DFT results

Formula	Symmetry	Functional	Result	measured
Ba2LaTaO6	Fm-3m	PBEsol	lowest optical phonon at the zone centre (negative if imaginary) -154.4 cm⁻¹; mean electronic relative permittivity 4.712; long-wavelength refractive index (mean over directions) 2.171; birefringence (extraordinary less ordinary index) 0.000	-
Zr4Nb2N3	C2/m	PBE	volume 15.1 Å³/atom	-
sylvite (KCl)	-	revPBE	Poisson's ratio (Hill average) 0.247; longitudinal speed of sound in a polycrystal 3.665 km/s; transverse speed of sound in a polycrystal 2.125 km/s; elastic Debye temperature 214.7 K	Poisson's ratio 0.259 (298.15 K), longitudinal speed of sound 3.933 km/s (rock salt, 295 K, Hill average from single-crystal elastic constants, ultrasonic pulse), transverse speed of sound 2.187 km/s (rock salt, 295 K, Hill average from single-crystal elastic constants, ultrasonic pulse), Debye temperature 230 K (sylvite)
Fe7CoPdNi5	P4mm	MACE-MPA-0 (machine-learned potential)	volume 11.8 Å³/atom	-